First-principles data

DFT (r2SCAN) gives CuHf3N3Se2 in R-3m, No. 166 a magnetization M of 0.00 μB/atom. r²SCAN+rVV10 predicts that Bi2B3Br3 in P1, No. 1 has a magnetization M of 0.00 μB/atom. r²SCAN+rVV10 predicts that Ba2C3 in Pnnm has a magnetization M of 0.00 μB/atom. DFT (r2SCAN) predicts that Y12Co35PdB24 in Cmmm (remark: the magnetic order is undecided) has a magnetization M of 0.00 μB/atom. DFT (r2SCAN) predicts that NiCoO2 in R-3m, No. 166 has a magnetization M of 0.25 μB/atom. DFT (r2SCAN) predicts that Bi4Nb10TcTeO36 in P1, No. 1 has a magnetization M of 0.00 μB/atom. DFT (r2SCAN) predicts that AcGe2 in P4_332, No. 212 has a magnetization M of 0.00 μB/atom. DFT-PBEsol gives Li11Ti24N36 in Pmmm, No. 47 a magnetization M of 0.00 μB/atom. DFT (r2SCAN) predicts that Hf4Co7Si4 in P-43m, No. 215 has a magnetization M of 0.38 μB/atom. hybrid DFT (HSE06) gives AgHg2GaSe4 in I-4, No. 82 a magnetization M of 0.00 μB/atom. DFT (r2SCAN) predicts that Ba2HfS5 in P-1 has a magnetization M of 0.00 μB/atom. DFT (r2SCAN) gives Ta3Sn2C2 in R-3m, No. 166 a magnetization M of 0.00 μB/atom. hybrid DFT (HSE06) predicts that ordered Mg0.5Zn0.5NH2F in P2_1, No. 4 has a magnetization M of 0.00 μB/atom. r²SCAN+rVV10 gives CaY3ZnGaSe8 in Pmn21 a magnetization M of 0.00 μB/atom. DFT (r2SCAN) predicts that Zr29Si8C8N30 in P-3m1, No. 164 has a magnetization M of 0.00 μB/atom. DFT (r2SCAN) gives BaRuO3 in Pmn21 a magnetization M of 0.00 μB/atom. As measured, BaRuO3 (3C cubic perovskite, Pm-3m) has a saturation moment per atom of 0.16 μB.